First-principles data

compound  space group  system  theory  remark  result  experiment
LiNbO2  P6_3/mmc  biaxially strained by +1% in the (0001) plane  GW (G0W0@PBE)  -  computed band gap 2.30 eV  -
Cu2O  Pn-3m  +2.4% biaxial strain in the (110) plane, other dimensions held  rigid-ion Morse (force field)  -  energy relative to the unstrained cell 9.987 meV/atom; mean in-plane stress, positive in tension 4.814 GPa  -
ordered Pb2ZnSe0.5Te2.5  Pm  (010) in-plane biaxial strain of -2.4%, no out-of-plane cell relaxation  PET-MAD-S 1.6 (machine-learned potential)  -  energy relative to the unstrained cell 7.868 meV/atom; mean in-plane stress, positive in tension -1.655 GPa  -
BaSnS2  R-3m  on the lattice of PbSnS2  GGA-PBE  -  elastic constant C33 96.60 GPa; elastic constant C44 55.74 GPa; Poisson's ratio (Hill average) 0.330; longitudinal speed of sound in a polycrystal 4.734 km/s; transverse speed of sound in a polycrystal 2.387 km/s; elastic Debye temperature 267.5 K  unstrained BaSnS2 (monoclinic, P21/c): Debye temperature = 198 K (powder, calorimetric, heat capacity)
AuAs3  P4/mmm  -  GGA-PBEsol  -  volume 19.6 Å³ per atom  -
ordered Ge2.5Si0.5N4  I-4  -  GGA-PBE  -  mean electron mass 0.26 electron masses  -
Ti3SiSe8  C2/m  -  GGA-PBEsol  -  mean distance from the Se site to its 3 nearest neighbours 2.514 Å  -
Mg2ZnO3  P-3m1  uniaxial strain ε = -0.8% along [0001]  GGA-PBEsol  -  hole mass (harmonic mean over directions) 1.071 m_e; energy relative to the unstrained cell 0.573 meV/atom; uniaxial stress, positive in tension -2.332 GPa  -
Mg2Bi  P6/mmm  -  GGA-PBE  -  lattice constant a 5.123 Å; lattice constant c 3.461 Å; density 5.436 g/cm³; mean distance to the nearest neighbour 3.114 Å; shortest distance from Bi to another atom 3.427 Å  -
YFe3AlSi  P6_3/mmc  -  MACE-MPA-0 (machine-learned potential)  -  volume 14.7 Å³ per atom  -
B2 NiAl  -  uniaxial strain ε = +2% along [110]  PET-OMat-S (machine-learned potential)  -  energy relative to the unstrained cell 2.891 meV/atom; uniaxial stress, positive in tension 3.857 GPa  -
Ag2CuAl  P-6m2  pressure: 4 GPa  r²SCAN  -  lattice constant a 2.816 Å; lattice constant c 17.33 Å; density 8.545 g/cm³; mean distance to the nearest neighbour 2.641 Å; mean distance from the Al site to its 12 nearest neighbours 2.720 Å  -
10H-ZnS  P63mc  -1.6% biaxial strain in the (0001) plane  GGA-PBE  -  hole mass (harmonic mean over directions) 0.424 m_e; energy relative to the unstrained cell 5.222 meV/atom; mean in-plane stress, positive in tension -2.478 GPa  unstrained ZnS (phase not stated): hole mass = 0.58 m_e
Sn2GeTe3  P-3m1  -  optB88-vdW  -  volume 32.5 Å³ per atom  -
Pt3Cd3Sn2  Pm  -  GGA-PBEsol  -  energy of formation -0.29 eV per atom  -
ordered Hf0.75Zr0.25S1.5Se0.5  Cm  -  MACE-MPA-0+D3(BJ) (machine-learned potential)  -  lowest optical phonon at the zone centre (negative if imaginary) 23.34 cm⁻¹  -
Ru3Ir2Co  C2/m  biaxially strained by +1% in the (100) plane  GGA-PBEsol  -  longest distance from Co to its first shell of neighbours 2.686 Å; strain normal to the (100) plane -0.533 %  -
HfVN2F2  Pm  +0.75% [100]/[010] shear strain  RPBE  -  net moment 0.17 μB per atom  -
cubic SrTiO3  -  uniaxial strain ε = +3% along [001]  GGA-PBEsol  without LO-TO splitting  top optical phonon 536 cm⁻¹  unstrained SrTiO3 (cubic perovskite, Pm-3m): highest zone-centre phonon = 544 cm⁻¹ (single crystal, 300 K, infrared ellipsometry)
Ge3HfO8  Immm  +0.75% uniaxial strain along [010]  PET-MAD-S 1.6 (machine-learned potential)  -  volume 10.2 Å³ per atom  -
CdZn5S4Se2  P3m1  uniaxial strain ε = -0.8% along [1-100]  GGA-PBE  -  hole mass (harmonic mean over directions) 0.353 m_e; energy relative to the unstrained cell 0.354 meV/atom; uniaxial stress, positive in tension -0.615 GPa  -
Ruddlesden-Popper Sr2HfO4  -  pressure: 4 GPa  GGA-PBE  -  shear modulus (Hill average) 76.75 GPa; Young's modulus (Hill average) 195.0 GPa; elastic constant C11 292.1 GPa; elastic constant C12 54.72 GPa; elastic constant C13 79.85 GPa  -
Ti  Fm-3m  -  WC  -  volume 16.8 Å³ per atom  Ti (P63/mmc): volume = 17.66 Å³/atom (diffraction)
CuAu-ordered Ga0.5Al0.5N  -  biaxially strained by -2% in the (001) plane  HSE06@PBE  -  computed smallest direct gap 4.064 eV  -